Computed values

formula & symmetry & system & theory & remark & top zone-centre optical mode [1/cm] & experimental value \\
\hline
Ta$_{2}$V$_{3}$ & Fmmm & - & DFT-r2SCAN & without LO-TO splitting & 250 & - \\
In$_{4}$NAs$_{3}$ & P3m1 & P = 6 GPa & DFT-r2SCAN & without LO-TO splitting & 532 & - \\
CdN$_{6}$ & C2 & - & HISS+SOC & without LO-TO splitting & 2300 & - \\
hexagonal yttrium(III) oxide & P$\bar{3}$m1 & under uniaxial strain of +0.75% in the [1$\bar{1}$00] direction & DFT-r2SCAN & without LO-TO splitting & 505 & unstrained Y2O3 (Ia-3): highest zone-centre phonon 592 cm⁻¹ (powder, Raman) \\
MgSiF$_{6}$ (magnesium silicofluoride) & R$\bar{3}$ & - & DFT-PBEsol & without LO-TO splitting & 711 & - \\
Hf$_{4}$FeNi & P4/mmm & - & DFT-PBEsol & without LO-TO splitting & 176 & - \\
ordered Ba$_{2}$Se$_{0.5}$S$_{2.5}$ & Cm & - & DFT-r2SCAN & without LO-TO splitting & 427 & - \\
Sr$_{2}$BeN$_{2}$ & I4/mmm & - & DFT-r2SCAN & without LO-TO splitting & 1214 & - \\
Cu$_{4}$Sn & I4/m & +0.8% equibiaxial strain in (001) & DFT-HSE06 & without LO-TO splitting & 188 & - \\
NaAgCdSnS$_{4}$ & I$\bar{4}$ & - & DFT-r2SCAN & without LO-TO splitting & 342 & - \\
AgInSb & Fmmm & - & DFT-r2SCAN & doubtful: it relaxed to a cell whose proportions differ from the given one's by over 8%; without LO-TO splitting & 132 & - \\
ordered Mg$_{1.5}$Zn$_{0.5}$Ag & P4/mmm & - & DFT-HSE06 & without LO-TO splitting & 233 & - \\
ordered Ga$_{0.2}$In$_{0.8}$As$_{0.6}$P$_{0.4}$ & R3m & - & DFT-PBEsol & without LO-TO splitting & 319 & - \\
La2CF2 & P-3m1 & - & DFT-r2SCAN & without LO-TO splitting & 470 & - \\
beta1-Cu$_{3}$Al & - & - & AM05 & without LO-TO splitting & 302 & - \\
ScTeSe & Cm & - & PET-MAD-S 1.6 (machine-learned potential) & without LO-TO splitting & 235 & - \\
NaAgCdSiTe$_{4}$ & I$\bar{4}$ & - & DFT-HSE06 & without LO-TO splitting & 358 & - \\
FrYSe2 & R-3m & -0.8% uniaxial strain along [11-20] & DFT-PBEsol & without LO-TO splitting & 202 & - \\
TiTa$_{4}$Mo & C2/m & uniaxially strained by +1.5% along [100], zero transverse strain & EAM (force field) & without LO-TO splitting & 232 & - \\
InSnSb & F-43m & on the lattice of InSnBi & PET-OMat-S (machine-learned potential) & without LO-TO splitting & 81 & - \\
Cu$_{2}$Ga$_{3}$ & P$\bar{3}$m1 & cell parameters taken from Cu$_{2}$Al$_{3}$ & DFT-PBEsol & without LO-TO splitting & 235 & - \\
BeCd$_{3}$S$_{2}$Se$_{2}$ & R3m & -0.5% equibiaxial strain in (10$\bar{1}$0) & DFT-PBEsol & without LO-TO splitting & 591 & - \\
YPdAs & P$\bar{6}$m2 & - & DFT-PBEsol & without LO-TO splitting & 243 & - \\
Ba3Ga4O9 & R-3m & - & DFT-r2SCAN & without LO-TO splitting & 689 & - \\
Hf$_{2}$CrMn$_{2}$Fe & C2/m & - & DFT-PBEsol & without LO-TO splitting & 346 & - \\
K2PtAs2 & Cmcm & on the lattice of K2PtP2 & MACE-MPA-0+D3(BJ) (machine-learned potential) & doubtful: it relaxed to a cell whose proportions differ from the given one's by over 8%; without LO-TO splitting & 260 & - \\
SrBi$_{2}$O$_{6}$ & P$\bar{3}$1m & - & PET-MAD-S 1.6 (machine-learned potential) & without LO-TO splitting & 575 & - \\
ordered Ti$_{0.5}$Hf$_{0.5}$O$_{2}$ & I4$_{1}$/a & cell parameters taken from TiGeO$_{4}$ & SevenNet-0 (machine-learned potential) & without LO-TO splitting & 798 & - \\
Ga$_{2}$Al$_{4}$PNAs$_{4}$ & Cm & shear strain of +3% between the [001] and [010] directions & DFT-HSE06 & without LO-TO splitting & 621 & - \\
AlGaNb2O8 & Cm & - & DFT-PBEsol & without LO-TO splitting & 913 & - \\
GeBi2Te4 & R-3m & -1.5% uniaxial strain along [1-100] & rVV10 & without LO-TO splitting & 141 & unstrained GeBi2Te4 (R-3m): highest zone-centre phonon 159.8 cm⁻¹ (single crystal, 4 K, Raman scattering) \\
Cd$_{4}$SnSSe$_{4}$ & R3m & cell parameters taken from Pb$_{4}$SnSSe$_{4}$ & PET-MAD-S 1.6 (machine-learned potential) & without LO-TO splitting & 215 & - \\